Calculated properties

| Formula | Symmetry | System | Theory | Remark | Result | measured |
|---|---|---|---|---|---|---|
| SrAl2GeO6 | P-1, no. 2 | pH: 7 | a Pourbaix diagram (r²SCAN, with tabulated energies of ions and oxides) | - | driving force to decompose in water at pH 7 and 1.23 V 0.13 eV per atom; share of its atoms other than O and H that dissolve or leave as gas at pH 7 and 1.23 V 25 %; volume of the solids with oxygen that it turns into at pH 7 and 1.23 V, over its own 0.8 | - |
| KCuTe | P4/nmm, no. 129 | - | r²SCAN+rVV10 | - | density 4.82 g/cm³; cohesive energy 3.14 eV/atom | - |
| LaPdGe | I41md | - | r2SCAN | - | volume 23 Å³/atom | - |
| Ag/GaP(110) interface with an interlayer of 3 atomic layers of ZnSe | - | - | Our DFT code (r²SCAN) | - | electron barrier 1.49 eV | - |
| Y2PdZn | Fm-3m, no. 225 | - | PBEsol | - | density 6.82 g/cm³; states at Fermi level 0.53 per eV per atom | - |
| β-LiGaO2 | - | - | r²SCAN+rVV10 | - | density 4.25 g/cm³; energy above competing phases -75 meV/atom; cohesive energy 4.84 eV/atom | density = 4.17 g/cm³ (orthorhombic, single crystal) |
| ZnTe grown at 450 °C (anion share 0.31) with P at a doping level of 10^16.89 cm⁻³ | - | - | VASP (PBEsol) | an upper limit | log10 of the compensating charge per cm³ 12 | - |
| CuSb2Se4 (0001) surface | P-3m1, no. 164 | - | PBE | - | work function 5.1 eV | - |
| 1.12-micron-thick Al2Ga2As3Sb with 1E15/cm³ doping | - | - | VASP (mBJ) | an upper limit | log10 of the tunnelling current at breakdown -20 A/cm² | - |
| Ni2RuZnGa2 | P4/mmm, no. 123 | - | r2SCAN | - | density 9.47 g/cm³; energy above competing phases 20 meV/atom; cohesive energy 4.13 eV/atom; states at Fermi level 0.35 per eV per atom | - |
| LuPaO4 | I41/amd, no. 141 | - | r2SCAN | - | net moment 0.0 μB/atom | - |
| UZrSi | P4/nmm, no. 129 | - | r2SCAN | - | density 10.23 g/cm³; cohesive energy 5.92 eV/atom; states at Fermi level 0.662 per eV per atom | - |
| BaPdBe | P63/mmc | - | a learned potential, on a structure that the potential relaxed and DFT didn't | - | volume by a learned potential, on a structure that it relaxed and DFT didn't 23.18 Å³ per atom; formation energy by a learned potential, on a structure that it relaxed and DFT didn't -0.242 eV per atom; energy above rivals by a learned potential, on a structure that it relaxed and DFT didn't 215 meV per atom | - |
| ⅔ H + ⅓ I on Si(111) at −2.5% strain | - | - | HSE06 | - | ionisation potential 5.14 eV; electron affinity 4.31 eV | - |
| fluorite-type AuGa2 | - | - | PBE | - | net moment 0.0 μB/atom | - |
| SiH2ClI as modeled | - | - | Quantum ESPRESSO (B86bPBE-XDM) | - | lattice energy 50.2 kJ/mol; molar volume 66.6 cm³/mol | - |
| dielectric stack of 1.2 nm HfO2 over 0.4 nm SiO2 topped with MoC and containing 2 capping-plane aluminum and 1 oxygen-plane nitrogen atoms | - | - | PBEsol interface lineup with HSE06 oxide band edges | - | effective work function 4.57 eV | - |
| CuI grown at 200 °C (anion share 0.8) with Li at a doping level of 10^16 cm⁻³ | - | - | VASP (PBEsol with hybrid band edges) | - | log10 of the holes per cm³ 18.71; acceptor level 0.150 eV; log10 of the compensating charge per cm³ 16.36; supersaturation -0.485 eV | - |
| TaO(AsO4) | Pnma, no. 62 | - | r2SCAN | - | shear modulus 44 GPa; Young's modulus 119 GPa | - |
| Al2O3: α-Al2O3 with 1 C, 1 Mg and 2 H added, and 2 Al removed, in charge state +2, structure 4b8b46 | - | - | Our DFT code (PBEsol) | - | energy from the start -8.06 eV | - |
| 10-µm-thick zinc-blende GaN drift layer with a doping concentration of 2×10¹⁵ cm⁻³ | - | - | VASP (mBJ) | - | breakdown voltage 1630 V; electrons' drift velocity at breakdown 1.05 10⁷ cm/s | - |
| BOF | Pmn21, no. 31 | - | r²SCAN+D4 | - | net moment 0.0 μB/atom | - |
| LaRhSi | P213 | (100) surface | r2SCAN | - | surface energy 1.4 J/m2 | - |
| Dy2ZrS5 | Pnma, no. 62 | - | r2SCAN | - | energy of formation -2.2 eV/atom | - |